Computed values

Se [Pmma, No. 51], (001) in-plane biaxial strain of +1.5% by r²SCAN+D3(BJ) → volume 24.0 Å³/atom; vs lab value: unstrained Se (P21/c): volume = 29.25 Å³/atom (150 K, diffraction)